With DFT (PBEsol), we obtain for orthorhombic phosphoryl nitride (PON) (Ima2) a ΔE_f of -1.19 eV atom⁻¹. Experiment gives PON (alloy, I-42d) a formation enthalpy of -371.7 kJ/mol (298 K, high-temperature solution calorimetry in sodium molybdate melt).
With DFT (r2SCAN), we obtain for tetragonal ScZrCu₂ (P4/mmm) (spin-paired calculation) a ΔE_f of -0.17 eV atom⁻¹.
Calculations on rhombohedral Hf₃Zr₃N (R3) with DFT (r2SCAN) yield a ΔE_f of -0.60 eV atom⁻¹.
Calculations on rosiaite (lead metaantimonate) with r2SCAN+rVV10 yield a ΔE_f of -1.60 eV atom⁻¹.
With DFT (r2SCAN), we obtain for CaCu4As2 (R-3m) a ΔE_f of -0.41 eV atom⁻¹.
With r2SCAN+rVV10, we obtain for tetragonal Cs₂CaH₄ (I4/mmm) a ΔE_f of -0.48 eV atom⁻¹.
Calculations on monoclinic TlSbSe₂ (C2/c) with DFT (r2SCAN) yield a ΔE_f of -0.38 eV atom⁻¹.
Calculations on rhombohedral zinc(II) nitrate (Zn(NO₃)₂) (R3̄) with r2SCAN+rVV10 yield a ΔE_f of -0.63 eV atom⁻¹. Experiment gives Zn(NO3)2 (Pa-3) a formation enthalpy of -115.12 kcal/mol (298 K).